[r2SCAN+D3(BJ)] rhombohedral H₂O₃Si₂ [R3̄], uniaxial strain ε = +1.2% along [0001]: V/N = 12.0 Å³/atom; vs measured: unstrained H2O3Si2 (R-3): volume = 12.79 Å³/atom (100 K, diffraction)
[PBEsol] hexagonal Au₂Th [P6/mmm], P = 4.5 GPa: V/N = 21.1 Å³/atom; vs measured: Au2Th (P6/mmm) at ambient pressure: volume = 22.06 Å³/atom (diffraction)
[r2SCAN] TiTaRuCu [P4mm]: V/N = 14.8 Å³/atom
[PET-OMat-S (machine-learned potential)] trigonal B₂GaN₂Sb [P3m1]: V/N = 12.0 Å³/atom
[GFN1-xTB (tight binding)] hexagonal S₄WZr [P6̄m2] (remark: doubtful: it relaxed to a cell whose proportions differ from the given one's by over 8%): V/N = 19.0 Å³/atom
[PBE] orthorhombic ordered Zr₀.₅Ti₀.₅NbSi₂ [Pmm2]: V/N = 16.2 Å³/atom
[PBE] monoclinic silver(II) oxide, (001) plane strained biaxially by +0.8%: V/N = 14.4 Å³/atom; vs measured: unstrained AgO (P21/c): volume = 13.25 Å³/atom (diffraction)
[SevenNet-0 (machine-learned potential)] trigonal Au₂GaO₄Sc [P3̄m1]: V/N = 13.4 Å³/atom
[PBE] trigonal ordered Mg₀.₅Zn₀.₅O [P3m1], (0001) plane strained biaxially by +1.2%: V/N = 12.4 Å³/atom
[PBEsol] rhombohedral ordered Si₀.₅Sn₀.₅ [R3m]: V/N = 26.9 Å³/atom
[PET-MAD-S 1.6 (machine-learned potential)] ZrHfCN [Cm]: V/N = 12.3 Å³/atom
[LDA] tetragonal Mg₅Na₂Sn₃ [I4/mmm]: V/N = 24.5 Å³/atom
[PBE] trigonal CuKO₆Se [P312], P = 12 GPa: V/N = 12.1 Å³/atom
[PBEsol] zinc blende cadmium selenide [F4̄3m]: V/N = 28.2 Å³/atom; vs measured: CdSe (P63mc): volume = 28.05 Å³/atom (diffraction)
[PBE] rhombohedral ClMn₂P [R3̄m], P = 4.5 GPa: V/N = 16.6 Å³/atom
[LDA] SnSi3C2Ge2 [Pm]: V/N = 15.1 Å³/atom
[MEAM (force field)] tetragonal iron (Fe) [I4/mmm] (remark: doubtful): V/N = 11.8 Å³/atom; vs measured: Fe (Im-3m): volume = 11.84 Å³/atom (diffraction)
[PBEsol] tetragonal CuIn₄ [I4/mmm]: V/N = 22.2 Å³/atom
[PBEsol] Sc2InGaSe6 [R3], +2% biaxial strain in the (0001) plane: V/N = 24.0 Å³/atom
[PET-OMAD-S (machine-learned potential)] cubic Br₆PRb₃ [Fm3̄m], P = 1 GPa: V/N = 35.1 Å³/atom
[PBEsol] YAl2N3 [Immm]: V/N = 10.5 Å³/atom
[WC] LaScO3 [P3m1], at 1.5 GPa: V/N = 13.4 Å³/atom; vs measured: LaScO3 (Pnma) at ambient pressure: volume = 13.31 Å³/atom (diffraction)
[PET-OMat-S (machine-learned potential)] L21 Co₂GeMn: V/N = 11.8 Å³/atom
[PBEsol] orthorhombic ordered W₀.₅Mo₀.₅ [Cmmm], uniaxial strain ε = +1% along [001]: V/N = 15.6 Å³/atom